Calculated properties

Na2CuSbS4 (No. 38), ε_biax = +3% in the (001) plane | r2SCAN (remark: doubtful) | density of states within about 0.2 eV of the Fermi energy 0.672 states/eV per atom | energy difference ΔE with respect to the unstrained lattice 5.101 meV/atom
Au3Ni4 (No. 12), in the unit cell of Rh3Ni4 | mBEEF | density of states within about 0.2 eV of the Fermi energy 0.864 states/eV per atom | degree of spin polarisation around EF -65.06 % | largest local spin magnetic moment μ_spin 0.680 Bohr magnetons
HfZrTi2Ni2Ru2 (No. 115) | PBEsol | density of states within about 0.2 eV of the Fermi energy 0.964 states/eV per atom | G_VRH 41.27 GPa | Young's modulus E in the Hill approximation 115.3 GPa | C11 255.9 GPa | C12 133.4 GPa | C13 171.9 GPa
CoPtPdCu (No. 216) | HSE06 | density of states within about 0.2 eV of the Fermi energy 0.469 states/eV per atom | degree of spin polarisation around EF -63.21 % | largest local spin magnetic moment μ_spin 2.358 Bohr magnetons
TaNb4 (No. 12) | PBEsol | density of states within about 0.2 eV of the Fermi energy 1.443 states/eV per atom
Ni3Ga (No. 139), +0.75% [110] uniaxial strain | PBEsol (remark: doubtful: the average over energy may be far from the value at the Fermi level itself, and can even change the other way) | density of states within about 0.2 eV of the Fermi energy 1.290 states/eV per atom
Sc2Ir (No. 140) | r²SCAN+rVV10 | density of states within about 0.2 eV of the Fermi energy 1.073 states/eV per atom
NiIr5 (No. 65) | rev-vdW-DF2 | density of states within about 0.2 eV of the Fermi energy 1.303 states/eV per atom
Sc2Ni3MnGe4 (P-4m2) | LDA | density of states within about 0.2 eV of the Fermi energy 0.593 states/eV per atom | degree of spin polarisation around EF -10.05 % | largest local spin magnetic moment μ_spin 1.762 Bohr magnetons
Ni3AgCu2Au2 (No. 160) | WC | density of states within about 0.2 eV of the Fermi energy 0.873 states/eV per atom
Ba2Ag6In (No. 164) | HSE06 | density of states within about 0.2 eV of the Fermi energy 0.402 states/eV per atom
TiWNiAl5 (P2), -1.5% uniaxial strain along [010] | r2SCAN | density of states within about 0.2 eV of the Fermi energy 0.546 states/eV per atom | energy difference ΔE with respect to the unstrained lattice 3.280 meV/atom | applied uniaxial stress (σ > 0 for tension) -4.836 GPa
As4Te3 (No. 166) | PBEsol | density of states within about 0.2 eV of the Fermi energy 0.090 states/eV per atom
HfZrIr2Co2In2 (No. 115) | HSE03 | density of states within about 0.2 eV of the Fermi energy 0.276 states/eV per atom | degree of spin polarisation around EF 79.44 % | largest local spin magnetic moment μ_spin 1.629 Bohr magnetons
Mn4CoAl5 (No. 123), +1% (001) biaxial strain, out-of-plane dimension fixed | PBEsol | density of states within about 0.2 eV of the Fermi energy 0.480 states/eV per atom | degree of spin polarisation around EF -29.15 % | largest local spin magnetic moment μ_spin 2.268 Bohr magnetons | energy difference ΔE with respect to the unstrained lattice 2.643 meV/atom | average in-plane normal stress (+ tensile, − compressive) 3.475 GPa
palladium diselenide (No. 58), in the unit cell of NiSe2 | PBEsol | density of states within about 0.2 eV of the Fermi energy 0.554 states/eV per atom
HfCr2TiN2 (No. 6) | PBEsol | density of states within about 0.2 eV of the Fermi energy 0.687 states/eV per atom | degree of spin polarisation around EF -10.69 % | largest local spin magnetic moment μ_spin 0.640 Bohr magnetons
YIrGe2 (Cmcm), at 9 GPa | rev-vdW-DF2 | density of states within about 0.2 eV of the Fermi energy 0.409 states/eV per atom
Hf3Ga2 (No. 127) | PBEsol | density of states within about 0.2 eV of the Fermi energy 1.010 states/eV per atom
Zr4TiMg5 (No. 123) | r2SCAN | density of states within about 0.2 eV of the Fermi energy 0.604 states/eV per atom
Ti2Nb2MoNi (No. 99) | r2SCAN | density of states within about 0.2 eV of the Fermi energy 1.010 states/eV per atom
CrCo2Sn (No. 225) | HSE06 | density of states within about 0.2 eV of the Fermi energy 0.501 states/eV per atom | degree of spin polarisation around EF -35.44 % | largest local spin magnetic moment μ_spin 2.789 Bohr magnetons
Rb3RhO4 (I4/mmm), on the lattice of Cs3RhO4 | vdW-DF2 | density of states within about 0.2 eV of the Fermi energy 0.552 states/eV per atom | degree of spin polarisation around EF 98.74 % | largest local spin magnetic moment μ_spin 0.919 Bohr magnetons
UIr2Si2 (P4/nmm) | r2SCAN (remark: not the ground state; doubtful: the cell isn't fully relaxed) | density of states within about 0.2 eV of the Fermi energy 0.869 states/eV per atom | degree of spin polarisation around EF 57.19 % | largest local spin magnetic moment μ_spin 2.264 Bohr magnetons [experiment: ordered moment 0.1 μB (for U, neutron diffraction)]
AgSn2InTe4 (No. 10), ε_biax = +3% in the (100) plane | HSE06 | density of states within about 0.2 eV of the Fermi energy 0.300 states/eV per atom
PtNO2F6 (Cmmm) | LDA | density of states within about 0.2 eV of the Fermi energy 0.795 states/eV per atom | degree of spin polarisation around EF -41.42 % | largest local spin magnetic moment μ_spin 0.344 Bohr magnetons
Nb3Ru (No. 63) | LDA | density of states within about 0.2 eV of the Fermi energy 0.604 states/eV per atom
Ti2Sn (No. 194), +3% uniaxial deformation along [11-20], cell otherwise fixed | rMS-RPBEl | density of states within about 0.2 eV of the Fermi energy 0.584 states/eV per atom
Pb5Bi2OSe (No. 123), in the unit cell of Ba5Bi2OSe | PBEsol | density of states within about 0.2 eV of the Fermi energy 0.230 states/eV per atom
BaCa2Zn2CdIn (No. 160) | LAK | density of states within about 0.2 eV of the Fermi energy 0.571 states/eV per atom
barium disilicide (No. 191) | HSE06 | density of states within about 0.2 eV of the Fermi energy 0.506 states/eV per atom | average vF 6.945 10⁵ m/s
Pd4Cu3Sn2 (C2/m), +2% biaxial strain in the (100) plane | HISS | density of states within about 0.2 eV of the Fermi energy 0.218 states/eV per atom | average in-plane normal stress (+ tensile, − compressive) 4.408 GPa